Q: What does DFT (PBEsol) give for NbFeAs in P-62m (remark: not the ground state)?
A: The C13 is 182.2 GPa, the C33 is 330.2 GPa, the C44 is 107.4 GPa, the maximum local spin moment is 0.465 μ_B, the isotropic Poisson ratio (VRH) is 0.317 and the speed of sound (longitudinal, polycrystalline) is 6.287 km s⁻¹.

Task: estimate the DFT (PBEsol) result for SrPtTeO6 in #149.
Answer: ΔHf -1.54 eV per atom

Task: estimate the PET-OMat-S (machine-learned potential) result for RuNi2Ge4 in #166 (remark: without LO-TO splitting).
Answer: maximum zone-center phonon frequency (no LO-TO splitting) 243 cm-1

Experimentally, C8H8N4O2 (P21/c) at ambient pressure has a volume of 8.95 Å³/atom (100 K, diffraction).
Task: estimate the HSE06+D3 result for C8H8N4O2 in #14 (at 1 GPa).
Answer: atomic volume 8.4 Å³ per atom

As measured, Ca2In (Pnma) at ambient pressure has a volume of 32.53 Å³/atom (diffraction).
Q: What does DFT (LDA) give for Ca2In in #63 (at 3 GPa)?
A: The atomic volume is 27.1 Å³ per atom.

Q: What does DFT (PBEsol) give for Cr6AlSi in P4/mmm (remark: doubtful)?
A: The C13 is 127.3 GPa, the C33 is 322.6 GPa, the C44 is 129.7 GPa, the maximum local spin moment is 1.470 μ_B, the isotropic Poisson ratio (VRH) is 0.252 and the speed of sound (longitudinal, polycrystalline) is 7.054 km s⁻¹.

Q: What does PBEsol0 give for antiperovskite Sr3GeO in #62 (-2.4% uniaxial strain along [010]) (remark: doubtful: the k-mesh, or the interpolation on it, may be too coarse)?
A: The calculated minimum vertical band gap is 1.309 eV.

Measurements on unstrained BaCu4As2 (R-3m) find a volume of 18.09 Å³/atom (diffraction).
Task: estimate the DFT (PBEsol) result for BaCu4As2 in #166 (+1.6% biaxial strain in the (0001) plane).
Answer: atomic volume 17.8 Å³ per atom

Q: What does GAM give for SrSnF6 in #148 (remark: doubtful)?
A: The reciprocal of the direction-averaged inverse hole effective mass is 6.334 m₀.

Task: estimate the DFT (PBEsol) result for YSc3Ru6Ni2 in #160.
Answer: atomic volume 15.6 Å³ per atom

Q: What does optB86b-vdW give for Nb2Co3Al in #123?
A: The calculated E_gap is 0.00 eV.

Measurements on C14H8Hg2I4S6 (P-1) find a volume of 17.91 Å³/atom (100 K, diffraction).
Q: What does HSE06+D3 give for C14H8Hg2I4S6 in #2 (remark: doubtful: the cell may not be fully relaxed)?
A: The atomic volume is 19.0 Å³ per atom.